DFT results

NbAs in I41md, Mo substituting for Nb, 25% Mo by DFT (LDA) => calculated energy separation between the highest filled and lowest empty states 0.000 eV
diamond cubic silicon(111), 12.6 Å film, hydrogen-capped by DFT-PBEsol => CBM depth below vacuum 3.88 eV
alpha-Bi<sub>2</sub>SeO<sub>5</sub>, neutral O self-interstitial, 32-atom cell, from the pure elements by PBE+D3 (remark: doubtful: it includes the strain energy of another functional's geometry) => defect formation enthalpy ΔH<sub>f</sub> -0.26 eV
W2S3Se in Pm, sheet, 2 layers by r²SCAN+rVV10 => harmonic mean of the directional hole effective masses 1.017 m₀
tetragonal CdHg<sub>4</sub>S<sub>5</sub> in I-4m2, no. 119 by Stillinger-Weber (force field) => Voigt–Reuss–Hill shear modulus 27.25 GPa, polycrystalline Young's modulus (Hill) 71.99 GPa, C<sub>11</sub> 106.4 GPa, C<sub>12</sub> 40.93 GPa, C<sub>13</sub> 53.18 GPa, C<sub>33</sub> 95.55 GPa
monoclinic NbW<sub>2</sub>Mo<sub>2</sub> in Cm, no. 8 by SevenNet-l3i5 (machine-learned potential) => lowest optical-branch frequency at the BZ center (negative for an imaginary mode) 91.76 cm^-1
cubic Pd (palladium) in Fm-3m, no. 225, (111) facet, 13.7 Å film by DFT (r2SCAN) => density of states within about 0.2 eV of the Fermi energy 2.153 states/eV per atom
trigonal HfTi<sub>2</sub>SnO<sub>8</sub> in P3m1, no. 156 by DFT (r2SCAN) => harmonic mean of the directional hole effective masses 1.624 m₀
rhombohedral BiAlO<sub>3</sub>(11-20) in R3c, no. 161, 8.1 Å film by HSE06@PBE => calculated min. direct gap 4.072 eV
monoclinic Mo<sub>3</sub>SeS<sub>5</sub> in Cm, no. 8, nanosheet, 1 layer by vdW-DF-cx (remark: doubtful) => ionization energy 5.76 eV
tetragonal CuSn<sub>3</sub>O<sub>4</sub> in P4mm, no. 99, substitutional Ga impurity at the Sn site (site 3 of 3), 1 in 12 by rev-vdW-DF2 => lattice parameter a 3.876 Å, c-axis length 8.828 Å, ⟨d⟩ from the doped site to its 4 NNs 1.908 Å, ΔV/V (per-atom volumes) -0.536 %
NiAs-type magnesium telluride by hybrid DFT (HSE06) => calculated min. direct gap 2.608 eV [experiment: MgTe (F-43m): band gap = 3.5 eV (quoted in the Experimental column of Table 1)]